Computed values

Within HSE06+D3(BJ), Pt5 Se6 Te4 in No. 156 (+1.5% uniaxial strain along [11-20]) is found to have a computed bandgap of 0.00 eV. Within evGW@r2SCAN, Pt1 S3 Sn1 Te1 in No. 6 is found to have a computed bandgap of 1.43 eV. Within DFT (LDA), aluminum monoxide (AlO) in No. 71 is found to have a computed bandgap of 1.75 eV. Al1 Ga1 N3 Sc1 in No. 107 (at 4 GPa) was studied in DD-RSH-CAM, where its computed bandgap equals 2.16 eV. IrAgSn4 in P4/mmm was studied in DFT-HSE06, where its computed bandgap equals 0.00 eV. Within HISS, As1 O1 Sc1 Zn1 in No. 166 (on the lattice of YZnAsO) is found to have a computed bandgap of 1.08 eV. I2 Rb1 in No. 12 was studied in RS-DDH, where its computed bandgap equals 2.95 eV. Within r2SCAN+D3(BJ), BSe in R-3m is found to have a computed bandgap of 2.08 eV. Within GW (G₀W₀@HSE06), In1 S1 Sb3 Se5 in No. 8 is found to have a computed bandgap of 0.95 eV. nickel metaphosphate (NiP$_2$O$_6$) in No. 12 was studied in PBEsol+U, where its computed bandgap equals 3.69 eV. MnNi2CuN in P4/mmm was studied in DFT-HSE06 (remark: not the ground state), where its computed bandgap equals 0.00 eV. Within DFT-HSE06, Ag1 Cu1 Ge1 S4 Zn1 in No. 82 is found to have a computed bandgap of 1.60 eV. Cu1 Si2 Zr1 in No. 129 (on the lattice of ZrCuGe2) was studied in DFT-PBEsol, where its computed bandgap equals 0.00 eV. zinc indium telluride (ZnIn$_2$Te$_4$) in No. 111 was studied in DFT-PBEsol, where its computed bandgap equals 0.75 eV. In the lab, ZnIn2Te4 (I-4) shows a band gap of 1.4 eV (roughly, a direct gap, at an unstated temperature, by optical absorption). Cl6 Li1 Rb1 Te1 in No. 149 was studied in HISS, where its computed bandgap equals 4.27 eV. Cd5S2Se3 in R3m (-0.5% biaxial strain in the (0001) plane) was studied in DFT-PBEsol, where its computed bandgap equals 0.51 eV. HfIr3 in Pm-3m (+2.25% shear strain between [001] and [110]) was studied in AM05, where its computed bandgap equals 0.00 eV. Within DFT-HSE06, Mg2 S3 Te1 Zn2 in No. 8 is found to have a computed bandgap of 2.15 eV. Within r2SCAN+D3(BJ), CaMgVI6 in P312 (+2% biaxial strain in the (0001) plane, other dimensions held) is found to have a computed bandgap of 2.36 eV. Cd2 Mg2 S1 Se2 Te1 in No. 38 was studied in HSE12s, where its computed bandgap equals 2.03 eV. Within HSEsol, LiZrSe2 in P-3m1 (-1.5% uniaxial strain along [0001]) is found to have a computed bandgap of 0.00 eV. Within DFT-HSE06, As1 Sb3 Se4 Te2 in No. 160 is found to have a computed bandgap of 0.57 eV. O1 Sc1 Zr1 in No. 129 was studied in DFT-HSE06, where its computed bandgap equals 0.00 eV. InAl4P4Sb in R3m (+3% uniaxial strain along [11-20]) was studied in GAM, where its computed bandgap equals 0.36 eV.